SnCO2Cl (C2/m); hybrid DFT (HSE06); theoretical Eg^dir 3.521 eV
magnesium tantalum oxide MgTa2O6 (P42/mnm), -0.8% [110] uniaxial strain; DD-RSH-CAM; theoretical Eg^dir 5.577 eV [measured: unstrained MgTa2O6 (P42/mnm): band gap 4.28 eV (absorption edge in optical transmission)]
strontium zirconium oxide Sr2ZrO4 (Pbam); DFT-LDA; theoretical Eg^dir 3.418 eV
Ga2SiTe (I-42d); DFT-LDA; theoretical Eg^dir 0.732 eV